Simulation summary

BP (space group P6̄m2, hexagonal) by DFT-LDA → E_f 0.82 eV/atom [experiment: BP (F-43m): formation enthalpy -115.5 kJ/mol (298 K, fluorine combustion calorimetry)]
CaMgLaWO₆ (space group Cm, monoclinic) by DFT (PBEsol) → E_f -2.65 eV/atom
MgBiS2I (space group C2/m) by r2SCAN+D3(BJ)-ATM (remark: doubtful: differences from other cells or methods may come from unequal k-meshes, smearings or other settings) → ε∞ (isotropic average) 6.952
Ge₃SiO₈ (space group Cmmm, orthorhombic) by r2SCAN-L → volume per atom 9.0 Å^3/atom
BaLaRh2Ge2 (space group P4mm) by DFT (PBEsol) → resistivity ρ at 300 K 59.8 micro-ohm cm
Hg₄SSeTe₂ (space group I4̄2m, tetragonal), ε_[110] = -2.4%, uniaxial by r2SCAN meta-GGA → average Poisson strain 0.858 %
Mo₆GeSi (space group Pm3̄, cubic) by DFT (PBEsol) → Poisson's ratio (Voigt–Reuss–Hill average) 0.282, longitudinal sound speed in the polycrystalline material 6.767 km s⁻¹, S-wave velocity of the polycrystalline material 3.729 km s⁻¹, Debye temperature from elastic wave velocities 506.5 K
CaPd2Ag4 (space group I4/mmm) by PET-OMAD-S (machine-learned potential) → E_f -0.21 eV/atom